Q: What does GGA-PBE give for SnCa₂Te₂I₂ in R3̄m?
A: The volume is 39 Å³ per atom.

Q: What does r2SCAN meta-GGA give for defect chalcopyrite zinc indium telluride?
A: The volume is 34 Å³ per atom.

Task: estimate the r2SCAN meta-GGA result for alpha-lithium aluminium oxide.
Answer: volume 8 Å³ per atom
In the lab, LiAlO2 (P41212) shows a volume of 10.52 Å³/atom (diffraction).

Q: What does HSE06 hybrid DFT give for ordered Ge₀.₅Si₀.₅O₂ in I4̄?
A: The volume is 16 Å³ per atom.

Q: What does r2SCAN meta-GGA give for PbTh in Cmcm?
A: The volume is 32 Å³ per atom.
As measured, PbTh (I41/amd) has a volume of 29.15 Å³/atom (diffraction).

Q: What does r2SCAN meta-GGA give for BaB₂O₄ (barium metaborate) in R3̄?
A: The volume is 14 Å³ per atom.
In the lab, BaB2O4 (R3c) shows a volume of 13.75 Å³/atom (98 K, diffraction).

Q: What does GGA-PBE give for NaAlH4 in I41/a?
A: The volume is 12 Å³ per atom.
Experimentally, NaAlH4 (I41/a) has a volume of 11.92 Å³/atom (diffraction).

Q: What does r²SCAN+U give for NiRb₂O₃ in C2/c?
A: The volume is 17 Å³ per atom.